Computed values

[vdW-DF-cx] B2 RuAl: isotropic shear modulus = 112 GPa, isotropic Young's modulus = 288 GPa, isotropic Poisson's ratio = 0.280, elastic constant C11 = 336 GPa, elastic constant C12 = 159 GPa, elastic constant C13 = 159 GPa [lab value: shear modulus 106 GPa (polycrystal, experimental column of Table 8), Young's modulus 267 GPa (B2), Poisson's ratio 0.28 (polycrystal, experimental column of Table 8)]
[QSGW with the vertex] CaTaO2N (Pmc2_1, orthorhombic), on the r2SCAN structure: calculated band gap = 3.30 eV [lab value: CaTaO2N (perovskite, Pnma): band gap 2.4 eV]
[r2SCAN] K3B6O10Br (R3m, rhombohedral): energy of formation = -2.54 eV per atom
[r2SCAN+rVV10] KTP-type RbTiO(PO4): cohesive energy = 5.83 eV per atom
[LAK] Ba4Ge3S9Cl2 (P63): volume = 29.3 Å³ per atom [lab value: volume 27.96 Å³/atom (293 K, diffraction)]
[revPBE] ThO2 (Fm-3m): elastic constant C33 = 342 GPa, elastic constant C44 = 64.3 GPa, elastic constant C66 = 64.3 GPa [lab value: C44 79 GPa (fluorite, single crystal, 298 K)]
[r2SCAN+D4] ScAlO3 perovskite: bulk modulus = 233 GPa [lab value: bulk modulus 218 GPa (GdFeO3-type perovskite, isothermal, from high-pressure compression)]
[revPBE+D3] CeNiC2 (Amm2, orthorhombic): energy of formation = -0.20 eV per atom
[vdW-DF-cx] InF3 (R-3c, rhombohedral): volume = 14.7 Å³ per atom [lab value: volume 15.19 Å³/atom (diffraction)]
[r2SCANh] BaTm2ZnO5 (Pnma, orthorhombic) (remark: 4f levels left out): calculated least direct gap = 4.55 eV
[PBEsol] matlockite-type PbBrF: lattice constant a = 4.146 Å, lattice constant c = 7.557 Å [lab value: a = 4.18, c = 7.59 Å]
[G0W0@PBE] HgCl2 (Pnma, orthorhombic), on the r2SCAN+rVV10 structure: calculated band gap = 4.82 eV [lab value: band gap 4.4 eV]
[G0W0@r2SCAN] rhombohedral Bi2Te3 (R-3m), on the r2SCAN+rVV10 structure: calculated least direct gap = 0.88 eV [lab value: smallest direct gap 0.18 eV]
[PBEsol] Pt2Al3 (P-3m1, trigonal): energy of formation = -0.99 eV per atom [lab value: formation enthalpy -475 kJ/mol (quoted from the de Boer and Pretorius compilations)]
[HSE06+D3] KGaSnSe4 (I222, orthorhombic): lattice constant a = 6.379 Å, lattice constant b = 7.963 Å, lattice constant c = 7.966 Å
[HSE06+D3] scheelite-type KIO4: volume = 16.7 Å³ per atom [lab value: volume 17.49 Å³/atom (diffraction)]